Calculated properties

PBE gives ordered MgAl0.5In0.5 (P2/m) a computed band gap of 0.00 eV.
r2SCAN gives a neutral Te-on-Sb antisite (TeSb) (site 2 of 2) in a sheet of GeSb2Te4 (GST124) (28-site supercell) (remark: doubtful) a work function of 5.21 eV.
SCAN gives B1 lead selenide a volume per atom of 29.1 Å³ per atom. In experiments on it, the volume is 28.71 Å³/atom (diffraction).
PBEsol gives ordered Mg0.5Zn0.5Sn0.5Ge0.5O3 (R3) an electron effective mass m* of 0.25 mₑ.
PBEsol predicts that Y2O2Te (yttrium oxytelluride) (I4/mmm) has a lattice parameter a of 3.882 Å, a length of lattice vector c of 12.29 Å, a theoretical density of 6.051 g/cm³, an avg. NN distance r_NN of 2.454 Å and a shortest interatomic contact of 2.219 Å.
PBEsol predicts that Ga3AlN3P (Cm) (remark: without LO-TO splitting) has a highest Γ-point phonon frequency of 592 cm-1.
PBE predicts that the (0 0 1) rock-salt aluminum arsenide surface (Fm-3m) (film 8.0 angstroms in thickness) has an avg. NN distance r_NN of 2.594 Å, a film thickness measured between the outermost atomic centers of 5.496 Å and a shortest interatomic contact of 2.531 Å.
PBEsol predicts that the (11-20) ferroelectric lithium tantalate surface (film 7.7 angstroms in thickness) has an E_vac − E_VBM of 7.04 eV.
MACE-MPA-0 (machine-learned potential) predicts that lithium aluminum gallium oxide (Li3AlGa2O6) (C2/m) has a volume per atom of 8.8 Å³ per atom.
PBE0 predicts that indium aluminum arsenide (InAl2As3) (P3m1) has a computed widest band gap in the vicinity of the Fermi level of 2.473 eV and a computed ε(lowest unoccupied) − ε(highest occupied) of 2.473 eV.
PET-MAD-S 1.6 (machine-learned potential) predicts that the (11-20) ordered Ga0.25Al0.75P0.25As0.75 surface (R3m) (film 4.0 angstroms in thickness) has an E_surf of 0.67 J m-2.
WC predicts that the (11-20) ordered CaSe0.5Te0.5 surface (R3m) (film 4.7 angstroms in thickness) has a CBM depth below vacuum of 2.71 eV.
WC gives a (110) film of BaTe (about 10 Å thick) an E_vac − E_VBM of 3.72 eV.
PBEsol predicts that ordered Al3Si0.5Ge0.5 (P-6m2) has an electronic DOS in a window of about ±0.4 eV centered on the Fermi energy of 0.445 states/eV per atom.
SCAN gives the (0 1 0) anti-PbCl2-type rubidium sulfide surface (film 10.1 angstroms in thickness) a CBM depth below vacuum of 0.94 eV.
LDA gives the (0 1 0) ordered GeS0.2Te0.8 surface (Cm) (film 8.3 angstroms in thickness) an E_vac − E_VBM of 5.06 eV.
PBE+SOC gives Ga2AlP2As (P3m1) an orientationally averaged effective hole mass (harmonic average) of 0.245 mₑ.
PBE0@PBE predicts that CdZn2S2Se (P3m1) has a computed widest band gap in the vicinity of the Fermi level of 2.432 eV and a computed ε(lowest unoccupied) − ε(highest occupied) of 2.432 eV.
revPBE predicts that the (010) surface of CoB4 (Pnnm) (10.6 Å film) (remark: doubtful: it includes the strain energy of another functional's geometry) has an E_surf of 2.93 J m-2.
r2SCAN gives titanium palladium silicide (TiPdSi2) (Pmn2_1) an electronic DOS in a window of about ±0.4 eV centered on the Fermi energy of 0.407 states/eV per atom.
rev-vdW-DF2 gives a two-dimensional (2D) nanosheet of 3R-niobium diselenide (R3m) (4-layer) a cleaving energy of 0.43 J m-2.
PBE predicts that a neutral Si vacancy defect (VSi) (site 2 of 2) in TiSi3C4 (Pmm2) (32-site supercell) has a computed widest band gap in the vicinity of the Fermi level of 0.399 eV and a computed ε(lowest unoccupied) − ε(highest occupied) of 0.399 eV.
LDA predicts that the (1 0 0) face of copper indium aluminum oxide (Cu3In2AlO6) (C2/m) (film 21.4 angstroms in thickness) (remark: doubtful: it includes the strain energy of another functional's geometry) has an E_surf of 1.93 J m-2.
PBE+rVV10L gives the (0 1 0) face of yttrium indium nitride (YIn2N3) (Immm) (film 7.2 angstroms in thickness) a CBM depth below vacuum of 3.71 eV.
HSE06 gives a Te dopant on a Se site (TeSe) in ordered Mg0.5Cd0.5S0.5Se0.5 (Pmm2) (1/8 substitution) a computed widest band gap in the vicinity of the Fermi level of 2.512 eV and a computed ε(lowest unoccupied) − ε(highest occupied) of 2.512 eV.
PET-OMat-S (machine-learned potential) predicts that the (1 0 0) TiBrCl surface (P4/nmm) (film 11.0 angstroms in thickness) has an E_surf of 0.10 J m-2.
optB86b-vdW predicts that the (10-10) face of tantalum molybdenum nitride (TaMoN2) (P-3m1) (film 9.9 angstroms in thickness) (remark: doubtful: it includes the strain energy of another functional's geometry) has an E_surf of 2.47 J m-2.
PBE+D4 gives silver selenide (AgSe) (F-43m) an electronic DOS in a window of about ±0.4 eV centered on the Fermi energy of 0.810 states/eV per atom.
PET-OMat-S+D3(BJ) (machine-learned potential) predicts that a sheet of BiSb5Te9 (Cm) (1 layer) has a formation enthalpy of -0.07 eV/atom.
RPBE predicts that the (11-20) ordered Sn0.5Ge0.25Si0.25 surface (R3m) (6.4 Å film with H-terminated surfaces) has a CBM depth below vacuum of 3.36 eV.
HSE06@PBE gives the (10-10) surface of wurtzite CdTe (P63mc) (11.9 Å film) a computed band gap of 1.95 eV. When CdTe (P63mc) is measured, the band gap is 1.47 eV (film, UV-Vis absorption).
r2SCAN predicts that the (11-20) surface of TiWCP (R3m) (6.3 Å film) has an E_surf of 2.13 J m-2.